Calculated properties

cubic antiperovskite Ca3SnO by SevenNet-0 (machine-learned potential) → bulk modulus 53 GPa
C6H6S6 (space group P21/c), +1.6% strain applied along the [010] axis by rVV10 → volume 13 Å³ per atom; vs experimental value: unstrained C6H6S6 (P21/c): volume 13.81 Å³/atom (293 K, diffraction)